{"formula": "Nb-Ir-Co compound Nb₂IrCo₃", "sg": "P6₃/mmc, #194", "case": "neutral cobalt vacancy, 36-atom supercell", "xc": "r2SCAN", "remark": "doubtful: the cells may be in different spin or electronic states, so their differences needn't come from the stated change", "mean outward displacement of first-shell atoms from the defect site [angstrom]": -0.040, "largest displacement of a host atom [angstrom]": 0.199}
{"formula": "Pd-Ag-Ga compound Pd₂AgGa", "case": "(110) surface slab, t ≈ 8 Å, outermost Ag atoms replaced with Cd", "xc": "PBEsol", "electronic DOS in a window of about ±0.2 eV centered on the Fermi energy [states/eV per atom]": 0.379}
{"formula": "AgAlO₂ (silver aluminum oxide)", "sg": "Pna2₁, #33", "case": "sodium dopant on a silver site, site fraction 1/8", "measured": "undoped AgAlO2 (Pna21): band gap 2.8 eV (powder)", "xc": "HSE06", "computed max. energy gap near EF [eV]": 2.539, "computed energy separation between the highest filled and lowest empty states [eV]": 2.539}
{"formula": "Hf₃NiGe₂ (hafnium nickel germanide)", "sg": "Pnma, #62", "case": "(001) surface plane, 10.2 Å slab", "xc": "HSE06", "remark": "doubtful: it includes the strain energy of another functional's geometry", "E_surf [J/m²]": 1.96}
{"formula": "SrNi2P2", "sg": "I4/mmm", "case": "(100) surface, 15.6 Å film", "xc": "HSE06", "electronic DOS in a window of about ±0.2 eV centered on the Fermi energy [states/eV per atom]": 0.442}
{"formula": "Al₂S₃ (aluminum sulfide)", "sg": "C2/m, #12", "case": "neutral aluminum antisite on the sulfur site (site 3 of 3), 60-atom supercell", "measured": "undoped Al2S3 (α, P61): band gap 4.1 eV (300 K)", "xc": "vdW-DF2", "remark": "doubtful", "computed max. energy gap near EF [eV]": 0.436}
{"formula": "Ca-Pt-Cu-Al compound Ca₂Pt₃CuAl₄", "sg": "C222, #21", "xc": "HSE06", "electronic DOS in a window of about ±0.4 eV centered on the Fermi energy [states/eV per atom]": 0.377}
{"formula": "Al₂SiS", "sg": "I4̄2d, #122", "xc": "PBEsol", "computed bandgap [eV]": 1.03}
{"formula": "TiCo2Al5", "sg": "I4/mmm", "xc": "r2SCAN", "electronic DOS in a window of about ±0.4 eV centered on the Fermi energy [states/eV per atom]": 0.429}
{"formula": "CsAlCl₄ (cesium aluminum chloride)", "sg": "Pnma, #62", "case": "sulfur dopant on a chlorine site (site 1 of 3), site fraction 1/32", "xc": "HSE06", "computed max. energy gap near EF [eV]": 3.242, "computed energy separation between the highest filled and lowest empty states [eV]": 2.229, "total spin magnetic moment of the cell [μB]": 1, "maximum local spin moment [μB]": 0.577}
{"formula": "Y-Au-Al compound Y₃Au₂Al", "sg": "P4/mmm, #123", "xc": "TM", "electronic DOS in a window of about ±0.4 eV centered on the Fermi energy [states/eV per atom]": 0.638}
{"formula": "CaTiO₃ (calcium titanium oxide)", "sg": "R3̄, #148", "measured": "CaTiO3 (Pnma): band gap 3.4 eV (ceramic, approximate)", "xc": "HSE12s", "computed max. energy gap near EF [eV]": 5.858, "computed energy separation between the highest filled and lowest empty states [eV]": 5.858}
{"formula": "Ta₂Nb₄C₃ (tantalum niobium carbide)", "sg": "Cm, #8", "case": "tungsten dopant on a niobium site (site 4 of 4), site fraction 1/12", "xc": "PBEsol", "substitution energy E_sub [eV]": 0.48}
{"formula": "Ca₂Sr₈B₆PN₁₁", "sg": "P4mm, #99", "xc": "LDA", "electronic DOS in a window of about ±0.4 eV centered on the Fermi energy [states/eV per atom]": 0.285}
{"formula": "YPtSi₂ (yttrium platinum silicide)", "sg": "P2₁/m, #11", "case": "neutral silicon vacancy (4-fold site), 32-atom supercell", "xc": "r2SCAN", "electronic DOS in a window of about ±0.4 eV centered on the Fermi energy [states/eV per atom]": 0.359}
{"formula": "BaSbAsP", "sg": "C2, #5", "xc": "vdW-DF3-opt2", "V/N [Å³/atom]": 28.5}
{"formula": "HfZrAsP", "sg": "P63mc", "xc": "OFR2", "electronic DOS in a window of about ±0.4 eV centered on the Fermi energy [states/eV per atom]": 0.283}
{"formula": "Cs-Mg-Sn compound Cs₂MgSn", "sg": "Cmcm, #63", "xc": "HSE06", "formation energy [eV atom⁻¹]": -0.18}
{"formula": "NiSe (nickel selenide)", "sg": "P6₃/m, #176", "measured": "NiSe (phase not stated): formation enthalpy -74.893 kJ/mol", "xc": "LDA", "remark": "doubtful: it includes the strain energy of another functional's geometry", "formation energy [eV atom⁻¹]": -0.25}
{"formula": "Hf-Mn-Ga compound Hf₅Mn₄Ga", "sg": "P4/mmm, #123", "xc": "MACE-MPA-0 (machine-learned potential)", "remark": "without LO-TO splitting", "ω_max(Γ) [cm⁻¹]": 196}
{"formula": "Mo-Ni-Al compound MoNi₆Al", "sg": "P4/mmm, #123", "case": "neutral molybdenum vacancy, 32-atom supercell", "xc": "PBEsol+DMFT", "maximum long-time d-shell magnetic moment in the paramagnetic phase [μB]": 0.099, "largest instantaneous d-electron local moment [μB]": 1.782}
{"formula": "Sc₄GeTe₃", "sg": "Cmmm, #65", "xc": "HSEsol", "electronic DOS in a window of about ±0.4 eV centered on the Fermi energy [states/eV per atom]": 0.389}
{"formula": "CdSn2I6", "sg": "C2/m", "case": "sheet, 1 layer", "xc": "r2SCAN+D3(BJ)-ATM", "energy of cleavage [J/m²]": 0.15}
{"formula": "(100)-oriented ZnRb₂AsH surface", "sg": "P2₁/m, #11", "case": "13.4 Å slab", "xc": "PBEsol", "E_surf [J/m²]": 0.12}